Computed values

| compound | space group | system | experiment | theory | remark | result |
|---|---|---|---|---|---|---|
| Na2LiGaAs2 | Cmce | (110) surface, 4.6 Å film | - | HSE06@PBE | - | calculated E$_g$ (direct) 1.689 eV |
| beta-silicon nitride | - | neutral Si self-interstitial, supercell size: 28 atoms, chemical potential limit: N-rich | - | PET-OMat-S (machine-learned potential) | - | formation energy E$_f$ 8.96 eV |
| Mn$_3$Ge | No. 194 | - | Mn3Ge (phase not stated): band gap 0 eV (a metal, no gap) | PBEsol | - | calculated E$_g$ 0.00 eV |
| hafnium oxide | - | (001)-oriented film, thickness ≈ 8 Å | - | LDA | - | calculated E$_g$ 3.16 eV |
| ZrSSe | No. 8 | two-dimensional (2D) nanosheet, 2-layer stack | - | rVV10 | - | electron affinity χ 5.35 eV |
| Mg$_2$PBr | No. 160 | (11$\bar{2}$0) surface plane, 12.7 Å thick film | - | SCAN | doubtful: it includes the strain energy of another functional's geometry | E$_{surf}$ 0.42 J m⁻² |
| KAgIn$_2$Se$_4$ | No. 82 | - | - | PBEsol | doubtful: it relaxed to a cell whose proportions differ from the given one's by over 8% | V/N 30.0 Å³/atom |
| hexagonal niobium disilicide | - | (0001) surface plane, 6.6 Å thick film | - | PET-OMat-S (machine-learned potential) | - | E$_{surf}$ 1.88 J m⁻² |
| MnGaGe | No. 129 | (001) surface plane, 17.6 Å thick film | - | LDA | - | calculated E$_g$ 0.00 eV |
| ordered GeS$_{1.5}$Se$_{0.5}$ | No. 1 | - | - | r2SCAN | - | orientationally averaged electronic relative permittivity ε$_r$,∞ 5.603; static refractive index n(0) averaged over directions 2.367 |
| ordered As$_2$S$_{1.5}$Se$_{1.5}$ | No. 8 | - | - | PBE+D3(BJ) | - | lowest zone-centre optic mode frequency (negative when imaginary) 56.12 cm^-1 |
| scandium tantalate | No. 119 | - | - | PBEsol | - | a 3.920 Å; c-axis length 10.20 Å; density 6.146 g/cm3; average nearest-neighbor distance 1.988 Å; average nearest-neighbor distance around Sc (CN = 6) 2.104 Å |
| WMoCuAl$_5$ | No. 123 | Ti at the Mo position, substituted fraction x = 1/4 | - | PBE | - | D(E) averaged from about 0.4 eV below to about 0.4 eV above E$_F$ 0.266 states/eV per atom |
| ordered CsMg$_{0.5}$Zn$_{0.5}$F$_3$ | No. 225 | Li at the Zn position, substituted fraction x = 1/4 | - | r2SCAN | - | a 8.427 Å; mean distance between the dopant and its 6 nearest neighbours 2.257 Å; atomic volume change ΔΩ/Ω$_0$ 0.863 % |
| ordered Sr$_2$Zr$_{0.5}$Ti$_{0.5}$MnO$_6$ | No. 139 | - | - | PBEsol | not the ground state; doubtful: it includes the strain energy of another functional's geometry | alloy formation enthalpy from the P4/mmm parent compounds Sr$_2$TiMnO$_6$ and Sr$_2$ZrMnO$_6$ -3.716 meV per atom |
| Al3In3Ga2P2As6 | Pm | - | - | HSE06 | - | calculated E$_g$ 1.65 eV |
| M'-type yttrium tantalate | - | (010) surface plane, 16.3 Å thick film | - | PBE | - | electron affinity χ 3.46 eV |
| FePtPdNi | Pmmm | - | - | PBEsol | - | D(E) averaged from about 0.4 eV below to about 0.4 eV above E$_F$ 0.950 states/eV per atom; spin polarisation near the Fermi level -49.95 %; G$_{Hill}$ 95.31 GPa; isotropic Young's modulus in the Voigt–Reuss–Hill (VRH) scheme 250.3 GPa; largest atomic spin magnetic moment 3.120 Bohr magnetons; Poisson's ratio from the Hill-averaged bulk and shear moduli 0.313 |
| TiPdGe | No. 189 | - | - | PBEsol | - | formation enthalpy -0.75 eV atom⁻¹ |
| Li$_2$ZnGe | No. 216 | (110) surface plane, 8.6 Å thick film | - | PBEsol | - | D(E) averaged from about 0.2 eV below to about 0.2 eV above E$_F$ 0.102 states/eV per atom |
| CaCu5-type LaCo$_5$ | - | - | ordered moment 1.76 μB (for Co, 293 K, time-of-flight neutron powder diffraction) | r2SCAN | - | D(E) averaged from about 0.4 eV below to about 0.4 eV above E$_F$ 1.145 states/eV per atom; spin polarisation near the Fermi level -75.75 %; largest atomic spin magnetic moment 1.686 Bohr magnetons |
| Hf2MnCo | P4/mmm | (110) surface, 8.8 Å film | - | LDA | doubtful: it includes the strain energy of another functional's geometry | E$_{surf}$ 2.74 J m⁻² |
| germanium dioxide | - | (001)-oriented film, ≈9 Å thick, O → Te substitution at the outermost O sites | - | rev-vdW-DF2 | - | D(E) averaged from about 0.2 eV below to about 0.2 eV above E$_F$ 0.375 states/eV per atom |
| antifluorite Li2Te | Fm-3m | (111) surface, 3.7 Å film | - | LDA | doubtful: it includes the strain energy of another functional's geometry | E$_{surf}$ 0.37 J m⁻² |
| Mg3ZnCd2Te6 | Cm | (010) surface, 6.8 Å film | - | PBEsol | - | electron affinity χ 3.53 eV |
| ZnInGaTe$_4$ | No. 82 | - | - | PBEsol | - | bulk modulus B$_0$ 33 GPa |
| ordered Hf$_{0.2}$Zr$_{0.8}$N | No. 87 | - | - | PBEsol | - | D(E) averaged from about 0.4 eV below to about 0.4 eV above E$_F$ 0.324 states/eV per atom |
| AlNO$_4$ | No. 4 | (100) surface plane, 3.9 Å thick film | - | PBEsol | - | average nearest-neighbor distance 1.438 Å; film thickness (nucleus to nucleus) 2.353 Å; shortest interatomic distance 1.332 Å |
| molybdenum disulfide | - | two-dimensional (2D) nanosheet | - | LDA | - | electron affinity χ 4.35 eV |
| cuprite (cuprous oxide) | - | - | volume 12.96 Å³/atom (diffraction) | PBE | - | V/N 13.2 Å³/atom |
| ordered AlP$_{0.75}$Sb$_{0.25}$ | No. 1 | Si at the P position (site 2 of 3), substituted fraction x = 1/12 | - | LDA | doubtful | net spin magnetisation per cell 0.199 Bohr magnetons; largest atomic spin magnetic moment 0.042 Bohr magnetons |
| ordered Zr$_2$In$_{0.5}$Al$_{0.5}$N | No. 187 | neutral In vacancy, (0001)-oriented, in-plane biaxial strain of -2%, supercell size 32 atoms | - | PBEsol | - | mean radial displacement of the defect's first coordination shell (positive outward) -0.009 Å; maximum change in position of a host atom 0.036 Å |